First-principles data

PET-MAD-S 1.6+D3(BJ) (machine-learned potential) gives the potassium lithium sulfide KLiS [P-6m2] an elastic tensor component C44 of 16.12 GPa, a Poisson's ratio νH in the Hill approximation of 0.213, an isotropic aggregate VP of 5.516 km s⁻¹, a speed of sound (shear waves, polycrystal) of 3.330 km s⁻¹ and a Debye temperature (elastic) of 388.9 K.
PET-OMat-S+D3(BJ) (machine-learned potential) gives the calcium gallium aluminum telluride CaGaAlTe4 [P4/nbm] an elastic tensor component C44 of 19.97 GPa, a Poisson's ratio νH in the Hill approximation of 0.264, an isotropic aggregate VP of 3.231 km s⁻¹, a speed of sound (shear waves, polycrystal) of 1.830 km s⁻¹ and a Debye temperature (elastic) of 194.8 K.
PBEsol gives Cs2YbCl4 [I4/mmm] a frequency of the lowest Γ-point optical mode (negative values denote imaginary frequencies) of 38.94 1/cm.
HSE06 predicts that Cd4SSe3 [R3m] (+1% biaxial strain in the (0001) plane) (remark: without LO-TO splitting) has a highest Γ-point phonon frequency of 272 1/cm.
SevenNet-l3i5+D3(BJ) (machine-learned potential) predicts that Sb2 Se2 Te1 [R3m] (-2.4% uniaxial strain along [1-100]) has a strain energy of 1.821 meV per atom and a σ_uniaxial (tensile > 0) of -0.859 GPa.
rev-vdW-DF2+SOC gives ScIrCoIn intermetallic [F-43m] a calculated Eg of 0.00 eV.
PET-MAD-S 1.6+D3(BJ) (machine-learned potential) gives Cs4 H1 I1 Te1 [I4mm] a volume per atom of 45.8 Å³/atom.
HLE17 predicts that zinc-blende Si0.5Ge0.5 (+1.2% biaxial strain in the (110) plane) has a calculated Eg of 1.06 eV. When Si0.5Ge0.5 (alloy, amorphous) is measured, the optical gap is 1.45 eV (film, hydrogenated a-Si,Ge:H, about 50 at.% Ge, glow discharge, Tauc plot).
PBEsol gives the tantalum niobium tungsten carbide TaNb3W2C3 [P3m1] (remark: without LO-TO splitting) a highest Γ-point phonon frequency of 666 1/cm.
mBJ gives Ge2 Nb1 O8 Y1 [I-4m2] a calculated Eg of 3.84 eV.
PBEsol predicts that the lithium lanthanum telluride LiLaTe2 [P3m1] has an average electron effective mass of 0.76 m_0.
HSE06 gives C4 Fe1 O4 [Ibam] (on the lattice of RuC4O4) a calculated direct gap Eg,dir of 2.742 eV.
HSE06 gives cotunnite hafnium(IV) oxide [Pnma] (-3% uniaxial strain along [010]) a calculated Eg of 4.60 eV. In experiments on unstrained HfO2 (monoclinic, P21/c), the band gap is 5.8 eV.
r2SCAN gives tungsten dinitride (WN2) [P-6m2] a calculated Eg of 1.24 eV.
HSE06 predicts that L12 Fe3Ge (remark: doubtful) has a volume per atom of 12.8 Å³/atom. Experiment gives Fe3Ge (P63/mmc) a volume of 12.21 Å³/atom (diffraction).
r2SCAN gives Al1 Cd1 Ga1 S1 Se1 Te2 [P1] a crystal density of 4.755 g/cm3, an average nearest-neighbor distance of 2.441 Å, a lattice parameter along the a axis of 5.936 Å, a lattice constant b of 6.115 Å, a unit-cell parameter c of 6.914 Å and an average bond length from Se to its 3 closest atoms of 2.517 Å.